{"formula": "triclinic Rb₈Nb₂O₉", "sg": "P-1", "xc": "r2SCAN", "total magnetic moment per atom [μB/atom]": 0.00}
{"formula": "Pt-covered Ru(0001) strained by −1.5% at a temperature of 400 °C and a pressure of 1000 Pa", "xc": "RPBE", "remark": "counted from water less hydrogen", "energy of adsorbed oxygen [eV]": 2.37}
{"formula": "MgSc2O4", "sg": "Fd-3m", "xc": "a hybrid's calculation of manganese's light (HSE06 ΔSCF on r2SCAN+U's structure, scaled to measurement)", "Mn²⁺ emission energy [eV]": 2.46}
{"formula": "ThNI", "sg": "P4/nmm", "xc": "rev-vdW-DF2", "total magnetic moment per atom [μB/atom]": 0.00}
{"formula": "Ca6LaGe4", "sg": "Immm", "xc": "a learned potential, on a structure that the potential relaxed and DFT didn't", "V_MLIP (MLIP-relaxed geometry, not DFT-relaxed) [Å³/atom]": 27.98, "E_f (MLIP energy and geometry, not DFT-relaxed) [eV atom⁻¹]": -0.569, "MLIP energy above competing phases (MLIP-relaxed structure, no DFT relaxation) [meV per atom]": 135}
{"formula": "tetragonal TiTa₂O₇", "sg": "I-4m2", "xc": "r2SCAN+rVV10", "total magnetic moment per atom [μB/atom]": 0.00}
{"formula": "Tl2BaXeSe2", "sg": "R-3m", "xc": "r2SCAN+rVV10", "theoretical density [g/cm3]": 5.79, "energy above the lowest-energy combination of other phases [meV per atom]": 44, "cohesion energy [eV atom⁻¹]": 3.04}
{"formula": "Mg2Ga", "sg": "I4/mcm", "case": "(211) surface", "xc": "r2SCAN", "γ_surf [J/m^2]": 0.72}